Simulation summary

Formula	Space group	System	Functional	Remark	Result	measured
NaLi3H4	Pmmm, No. 47	-	PBE	doubtful	lowest zone-center optical phonon frequency (negative if imaginary) 158.8 cm-1	-
Cd3BeS2Se2	Cmm2, No. 35	-	PBEsol	-	lowest zone-center optical phonon frequency (negative if imaginary) 47.39 cm-1	-
LaAgO2	R-3m	-1% uniaxial strain along [0001]	PET-OMAD-S (machine-learned potential)	-	lowest zone-center optical phonon frequency (negative if imaginary) 90.58 cm-1	-
γ-indium monoselenide	-	-	LDA	-	lowest zone-center optical phonon frequency (negative if imaginary) 39.29 cm-1	-
HgZn3SeSTe2	Cm, No. 8	-	PET-OMat-S (machine-learned potential)	-	lowest zone-center optical phonon frequency (negative if imaginary) 22.68 cm-1	-
spinel zinc gallate	Fd-3m, No. 227	-	PBEsol	-	lowest zone-center optical phonon frequency (negative if imaginary) 127.0 cm-1; mean clamped-ion dielectric constant 4.196; directionally averaged long-wavelength refractive index 2.048; birefringence Δn (n_e − n_o) 0.000	electronic permittivity = 3.78 (single crystal, infrared ellipsometry), refractive index = 1.948 (spinel, single crystal, at 600 nm, ellipsometry)
magnesite (MgCO3)	R-3c	-	RPBE	-	lowest zone-center optical phonon frequency (negative if imaginary) 188.0 cm-1	-
wurtzite magnesium oxide	-	uniaxial strain ε = -2.4% along [1-100]	MACE-MPA-0+D3(BJ) (machine-learned potential)	-	lowest zone-center optical phonon frequency (negative if imaginary) 169.5 cm-1	-
In3GaSb4	Cm, No. 8	-	MACE-MPA-0 (machine-learned potential)	-	lowest zone-center optical phonon frequency (negative if imaginary) 37.52 cm-1	-
CuScCl2Br2	Cm	-	LDA	-	lowest zone-center optical phonon frequency (negative if imaginary) 48.81 cm-1	-
LaSbTi2O6	R3, No. 146	-	PET-OMat-S (machine-learned potential)	-	lowest zone-center optical phonon frequency (negative if imaginary) 76.47 cm-1	-
ReO3 (rhenium trioxide)	P6_322, No. 182	-	MACE-MPA-0 (machine-learned potential)	-	lowest zone-center optical phonon frequency (negative if imaginary) 182.6 cm-1	-
TiSnSe4	P3m1, No. 156	-	PBE+D3(BJ)	-	lowest zone-center optical phonon frequency (negative if imaginary) 22.44 cm-1	-
Hf2ZrTiS8	I-42m, No. 121	-	PBEsol	-	lowest zone-center optical phonon frequency (negative if imaginary) -53.96 cm-1	-
HfAl	P4/mmm, No. 123	in the TiAl lattice	PET-MAD-S 1.6 (machine-learned potential)	-	lowest zone-center optical phonon frequency (negative if imaginary) 290.4 cm-1	-
HfZrO4	P-4m2	-3% biaxial strain in the (100) plane	PBEsol	-	lowest zone-center optical phonon frequency (negative if imaginary) 72.94 cm-1; mean clamped-ion dielectric constant 5.466; directionally averaged long-wavelength refractive index 2.338	-